First-principles data

[GGA-PBEsol] AgAlSTe (P1), P1 order with 58% unlike pairs: hole mass (harmonic mean over directions) = 0.445 m_e, energy relative to the I212121 order = 1.001 meV/atom
[HSE] La3Hg2Sn4 (C2/m): theoretical band gap = 0.0 eV
[r2SCAN+D3(BJ)] Zr2TaTe6 (C2/m), +3% shear strain between [100] and [010]: density of states within about 0.2 eV of the Fermi level = 0.432 states/eV per atom, energy relative to the unstrained cell = 1.979 meV/atom, shear stress = 0.714 GPa
[SCAN+rVV10] ScCuHfSe4 (Imma, orthorhombic) (remark: doubtful: it includes the strain energy of another functional's geometry): formation energy = -1.4 eV per atom
[HSE] Na2TaBiSe6 (R-3, rhombohedral) (remark: doubtful): density of states within about 0.2 eV of the Fermi level = 0.416 states/eV per atom
[GGA-PBEsol] CoPdNi4 (C2/m, monoclinic), uniaxial strain ∥ [100]: -1.5%: volume = 11 Å³ per atom
[r2SCAN+rVV10] NbV4Ni (F-43m, cubic): volume = 14 Å³ per atom
[r²SCAN] ordered Cd0.625Mg0.375S0.875Te0.125 (Cm, monoclinic): volume = 25 Å³ per atom
[MACE-MPA-0 (machine-learned potential)] Pb3HfTiMnO9 (P3m1, trigonal): volume = 13 Å³ per atom
[GGA-PBEsol] BaRuO4 (I41/amd, tetragonal): largest spin moment on one atom = 1.003 μB, median energy of the optical transitions = 4.831 eV
[HSE] Ge6Si5C3 (Cm), +2% uniaxial strain along [001] (remark: doubtful): theoretical band gap = 0.2 eV
[HSE] ordered Cd0.25Hg0.5Zn0.25Te (I-4, tetragonal): formation energy = -0.4 eV per atom
[r²SCAN] Nb5Ir (Cmmm, orthorhombic), P = 4 GPa: volume = 17 Å³ per atom
[PET-OMAD-S (machine-learned potential)] Nb4ZnC2As (P-6m2, hexagonal): formation energy = -0.6 eV per atom
[rev-vdW-DF2] HfZrTaS6 (P3m1, trigonal), P = 1 GPa: density of states within about 0.2 eV of the Fermi level = 0.300 states/eV per atom
[GGA-PBEsol] Ca3Cu2O4Cl2 (I4/mmm, tetragonal), -2% biaxial strain parallel to (100): volume = 14 Å³ per atom
[MACE-MPA-0 (machine-learned potential)] 2H-Si0.5Ge0.5: elastic constant C44 = 41.86 GPa, Poisson's ratio (Hill average) = 0.250, Vickers hardness (empirical estimate) = 7.012 GPa, longitudinal speed of sound in a polycrystal = 6.032 km/s, transverse speed of sound in a polycrystal = 3.485 km/s, elastic Debye temperature = 411.9 K
[N12] VSnSe4 (C2/m, monoclinic): density of states within about 0.2 eV of the Fermi level = 0.650 states/eV per atom, spin polarisation near the Fermi level = 25.00 %, largest spin moment on one atom = 0.640 μB
[r²SCAN] KTlMnSnI6 (R3): net magnetic moment = 0.5 μB per atom
[GGA-PBEsol] Ti12CO3N2 (Cmm2), at 7.5 GPa: volume = 12 Å³ per atom
[PET-OMAD-S (machine-learned potential)] Ca2W2N5 (C2/m, monoclinic): volume = 14 Å³ per atom
[r2SCAN+D3(BJ)] 4Hb-tantalum diselenide (P63/mmc, hexagonal), +1.2% biaxial strain parallel to (10-10): lattice constant c = 25.52 Å, density = 8.395 g/cm³, mean distance to the nearest neighbour = 2.590 Å, shortest distance from Se to its first shell of neighbours = 2.587 Å, longest distance from Se to its first shell of neighbours = 2.605 Å, strain normal to the (10-10) plane = -0.407 % [experiment: unstrained TaSe2 (4Hb, P63/mmc): a = 3.46, c = 25.188 Å; unstrained TaSe2 (α): density 8.6 g/cm³]
[PET-OMat-S (machine-learned potential)] CoPt5 (C2/m, monoclinic): lowest optical phonon at the zone centre (negative if imaginary) = 70.80 cm⁻¹
[r²SCAN] PtSbS (P213, cubic), P = 2 GPa: lattice constant a = 6.207 Å, density = 9.692 g/cm³, mean distance to the nearest neighbour = 2.533 Å, shortest distance from Sb to its first shell of neighbours = 2.523 Å, longest distance from Sb to its first shell of neighbours = 2.628 Å, change in volume = -1.710 % [experiment: PtSbS (ullmannite-type cubic, P213) at ambient pressure: a = 6.174 Å (300 K, powder X-ray diffraction)]
[optB88-vdW] PbGeBr4 (P2/m, monoclinic): hole mass (harmonic mean over directions) = 1.002 m_e
[rVV10] C10H14O4Pt (P-1) (remark: doubtful): mean electron effective mass = 2.78 electron masses
[r²SCAN] ordered TlAgSe0.5S0.5 (Ima2, orthorhombic): volume = 25 Å³ per atom
[TPSS] Nb5Mn (P4/mmm, tetragonal), uniaxial strain ∥ [100]: +1%: theoretical band gap = 0.0 eV
[HSE] SrZn2Au2Al2 (R-3m, rhombohedral): formation energy = -0.4 eV per atom
[HSE12s] BaZnPbGa2 (Imm2, orthorhombic): density of states within about 0.2 eV of the Fermi level = 0.216 states/eV per atom
[PET-OMat-S+D3(BJ) (machine-learned potential)] C2H3P (Cmc21, orthorhombic) (remark: doubtful: it relaxed to a cell whose proportions differ from the given one's by over 8%): volume = 13 Å³ per atom
[GGA-PBEsol] Pb3SnMgTe5 (R3m, rhombohedral): formation energy = -0.4 eV per atom